First-principles data

Al$_3$IrLa (space group I4mm), (100) face, 10.7 Å thick / r2SCAN / workfunction 3.9 eV
Ge$_3$Ni$_2$Sc (space group I4/mmm), (001) face, 11.9 Å thick / HSE06 / workfunction 5.1 eV
CoPdSb$_2$ (space group P$\bar{3}$m1), (10$\bar{1}$0) face, 10.3 Å thick / PBEsol / N(E) within ~0.2 eV of E$_F$ 0.590 states/eV per atom
LiO$_4$RbW (space group I$\bar{4}$), (100) face, 8.6 Å thick / r2SCAN+D3(BJ) / surface energy 0.4 J m⁻²
AuBr$_6$K (space group P$\bar{1}$), $\mathrm{Ba_{K}}$, 1 out of 4 / HSE06 / calculated largest energy gap near the Fermi level 2.267 eV / calculated energy gap between occupied and unoccupied states 0.000 eV
orthorhombic BaSi$_2$ (space group Pnma), $\mathrm{Zn_{Si}}$ (site 1 of 3), 1 out of 32 / PBEsol / substitution energy E$_{sub}$ 1.1 eV
Al$_4$HfNi$_2$Y (space group Amm2), neutral $\mathrm{Al_{Hf}}$, supercell of 32 atoms / r2SCAN+rVV10 / N(E) within ~0.4 eV of E$_F$ 0.331 states/eV per atom
Zr2IrP (space group P21/m) / r2SCAN+SOC / N(E) within ~0.2 eV of E$_F$ 0.618 states/eV per atom
S$_6$Sn$_2$Ti, $\mathrm{Nb_{Ti}}$ in a sheet, 1 out of 4 / TM / workfunction 6.1 eV
Al$_4$Ir$_2$LaPd (space group R$\bar{3}$m), (10$\bar{1}$0) face, 6.1 Å thick / HISS / calculated E$_{gap}$ 0.0 eV
layered perovskite O$_4$Sr$_2$Ti, $\mathrm{Ta_{Ti}}$, 1 out of 9 / GAM / calculated largest energy gap near the Fermi level 2.147 eV / calculated energy gap between occupied and unoccupied states 0.000 eV [lab value: undoped O4Sr2Ti (Ruddlesden-Popper n=1 layered perovskite, tetragonal, I4/mmm): band gap 3.33 eV (powder, UV-Vis diffuse reflectance)]
Cd$_3$MgTe$_5$Zn (space group R3m), (11$\bar{2}$0) face, 9.0 Å thick / HSE06 / calculated smallest direct gap 2.426 eV
ordered Mg$_{0.125}$Zn$_{0.875}$O (space group C2/m) / TASK / calculated largest energy gap near the Fermi level 2.724 eV / calculated energy gap between occupied and unoccupied states 2.724 eV
Au6Cu5 (space group Immm), (001) surface, 11.8 Å film / HSEsol / calculated E$_{gap}$ 0.0 eV
CuNb2O6, (100) film, about 11 Å thick (on the ordered crystal's own axes) / r2SCAN (remark: not the ground state) / conduction band minimum below the vacuum level 5.2 eV
FeTi2Si2 (space group C2/m) / PBEsol / N(E) within ~0.2 eV of E$_F$ 0.558 states/eV per atom / G$_H$ 97.71 GPa / Hill Young's modulus E$_H$ 246.8 GPa / Poisson's ratio (Voigt–Reuss–Hill average) 0.263 / v$_L$ (polycrystal) 7.754 km s⁻¹ / v$_t$ (polycrystal) 4.397 km s⁻¹
MnS$_2$ (space group R$\bar{3}$m), freestanding sheet, 3-layer / LDA / workfunction 6.0 eV
B-O$_5$Ta$_2$, (001) face, 13.4 Å thick / LAK / calculated E$_{gap}$ 3.4 eV [lab value: bulk O5Ta2 (phase not stated): band gap 4.0 eV (approximate)]
FeTi$_2$V (space group P4/mmm), (110) face, 4.1 Å thick / PBEsol / N(E) within ~0.2 eV of E$_F$ 1.325 states/eV per atom
CoNi$_6$Pt (space group P$\bar{6}$m2) / EAM (force field) / v$_t$ (polycrystal) 2.499 km s⁻¹ / Debye characteristic temperature from elastic data 373.7 K
Y2RhNiAl, (100) film, about 8 Å thick (on the ordered crystal's own axes), with Ga for the outermost Al / PBEsol / mean distance to the closest neighbouring atom 2.575 Å / height difference Δz between the highest and lowest atoms 6.252 Å / separation between a replacement atom and the closest atom in the rest of the thin film 2.431 Å
scheelite HoO$_4$V, (001) face, 5.5 Å thick / r2SCAN / surface energy 0.3 J m⁻²
GeNZr$_3$ (space group Cmcm), $\mathrm{C_{N}}$, 1 out of 6 / HSE06 / substitution energy E$_{sub}$ 1.7 eV
Ca$_2$CuLa (space group P4mm), (110) face, 5.1 Å thick / HISS+SOC (remark: doubtful: it includes the strain energy of another functional's geometry) / surface energy 0.5 J m⁻²
CrZn$_4$ (space group I4/m) / MACE-MPA-0 (machine-learned potential) / cell volume per atom 15 A^3/atom
As$_3$SeTe$_4$Y$_8$ (space group R$\bar{3}$m), neutral $\mathrm{V_{As}}$, supercell of 32 atoms / r2SCAN / N(E) within ~0.4 eV of E$_F$ 0.424 states/eV per atom
IrNiScY (space group F$\bar{4}$3m), (110) face, 11.6 Å thick / PBEsol / workfunction 3.5 eV
InAl3N3P (space group Pm), neutral Al vacancy (site 1 of 3), 32-atom cell / r2SCAN+D3(BJ) / net spin magnetic moment per cell 1.01 μB / max. atomic spin moment m$_s$ 0.594 μB
MnN$_2$Ni (space group I$\bar{4}$2d), (110) face, 9.0 Å thick / HSE06 / calculated E$_{gap}$ 0.0 eV
CoMo$_4$Ta$_5$, (110)-oriented film, thickness of about 9 Å, with substitution of the outermost Co by Ru / PBEsol / N(E) within ~0.2 eV of E$_F$ 0.802 states/eV per atom / spin polarisation near the Fermi level -3.20 % / max. atomic spin moment m$_s$ 0.696 μB
Ag$_2$Au$_4$Ca (space group I4/mmm), (101) face, 12.8 Å thick / LDA / N(E) within ~0.2 eV of E$_F$ 0.309 states/eV per atom
Ni3Sn-type InTi$_3$, $\mathrm{Sn_{In}}$, 1 out of 6 / r2SCAN+SOC / N(E) within ~0.4 eV of E$_F$ 1.058 states/eV per atom